DFT results

compound & space group & system & method & enthalpy of formation [eV per atom] & lab value \\
\hline
Bi$_2$CoFeO$_6$ (bismuth cobalt iron oxide) & R3 & - & hybrid DFT (HSE06) & -1.25 & - \\
Ca4MgS5 & Immm & - & DFT (r2SCAN) & -2.28 & - \\
PrK$_2$SbS$_4$ & Cm & - & r2SCAN+rVV10 & -1.46 & - \\
2H-WTe2 & P63/mmc & - & r2SCAN+rVV10 & -0.08 & WTe2 (Pmn21): formation enthalpy -38 kJ/mol (single crystal, 298.15 K, fluorine combustion calorimetry) \\
Mo8BS16Cl3 & R32 & - & r2SCAN+rVV10 & -1.01 & - \\
Ti$_2$LuB$_4$C & R$\bar{3}$m & - & DFT (r2SCAN) & -0.94 & - \\
Y$_4$BaSi$_3$O$_{13}$ & P6$_3$ & - & DFT (r2SCAN) & -3.54 & - \\
Si$_3$O$_6$I & C2/m & spin polarization neglected & r2SCAN+rVV10 & -2.69 & - \\
Hf3InP2 & P63/mmc & - & DFT (r2SCAN) & -1.01 & - \\
PbTe (lead telluride) & P6$_3$/mmc & - & r2SCAN+rVV10 & -0.47 & PbTe (Fm-3m): formation enthalpy -70.6 kJ/mol (at 298 K) \\
Ru$_3$RhSi$_4$ (ruthenium rhodium silicide) & Im$\bar{3}$m & - & DFT (r2SCAN) & -0.59 & - \\
Rh$_{2}$OsReHf$_{4}$ & #123 & - & DFT (r2SCAN) & -0.80 & - \\